Calculated properties

AgSr$_2$As$_2$H (P3m1) was studied in r2SCAN meta-GGA, where its volume equals 23.8 Å³/atom.

Mo$_2$Nb$_3$ (I4/mmm) was studied in r2SCAN meta-GGA, where its volume equals 16.9 Å³/atom.

Within r2SCAN meta-GGA, Sc$_4$AsS$_3$ (I4/mmm) is found to have a volume of 18.5 Å³/atom.

WTlRbO$_4$ (C2/c) was studied in r2SCAN meta-GGA, where its volume equals 18.9 Å³/atom.

Within r2SCAN meta-GGA, LiNi3N (Cmcm) is found to have a volume of 10.0 Å³/atom.

Within r2SCAN meta-GGA, Pd$_2$PaGe$_2$ (I4/mmm) is found to have a volume of 18.0 Å³/atom.

Na$_6$Te$_5$ (R$\bar{3}$m) was studied in r2SCAN meta-GGA, where its volume equals 32.9 Å³/atom.

Th$_3$Li$_2$K$_3$P$_4$ (P$\bar{3}$m1) was studied in r2SCAN+rVV10, where its volume equals 29.8 Å³/atom.

CaInSbTe3 (C2/m) was studied in rev-vdW-DF2, where its volume equals 32.4 Å³/atom.

Within r2SCAN meta-GGA, TaLiSi$_2$O$_7$ (P2$_1$) is found to have a volume of 12.7 Å³/atom.

ZnNa$_2$Cl$_4$ (I$\bar{4}$2m) was studied in r2SCAN+rVV10, where its volume equals 28.5 Å³/atom.

Within PBE0, CsBiAsF7 (P1) is found to have a volume of 20.6 Å³/atom.

S3Br (P-1) was studied in r2SCAN+rVV10, where its volume equals 26.0 Å³/atom.

Within r2SCAN+rVV10, Zr$_2$GeTe$_2$ (R$\bar{3}$m) is found to have a volume of 26.0 Å³/atom.

Within r2SCAN meta-GGA, InPb$_2$S$_2$I (R3m) is found to have a volume of 31.3 Å³/atom.

AgAcBaO$_3$ (Imm2) was studied in r2SCAN meta-GGA, where its volume equals 18.1 Å³/atom.

AgBa$_2$KO$_4$ (I4/mmm) was studied in r2SCAN+rVV10, where its volume equals 17.5 Å³/atom.

Within r2SCAN+rVV10, RbF$_3$ (Pnnm) is found to have a volume of 18.5 Å³/atom.

Ti$_2$ZrO$_2$ (Cmmm) was studied in r2SCAN meta-GGA, where its volume equals 12.2 Å³/atom.

Within r2SCAN+rVV10, Mo$_5$TaK$_2$S$_6$ (Pm) is found to have a volume of 20.9 Å³/atom.

HoNaS$_2$ (R$\bar{3}$m) was studied in r2SCAN+rVV10, where its volume equals 21.9 Å³/atom. Experiment gives it a volume of 22.39 Å³/atom (293 K, diffraction).

Na2NiTe2 (Cmc21) was studied in r2SCAN meta-GGA, where its volume equals 26.2 Å³/atom.

Rh2Pd4H (P-3m1) was studied in r2SCAN meta-GGA, where its volume equals 12.9 Å³/atom.

Within HSE06 hybrid DFT, CdTl$_2$O$_2$ (I4/mmm) is found to have a volume of 22.5 Å³/atom.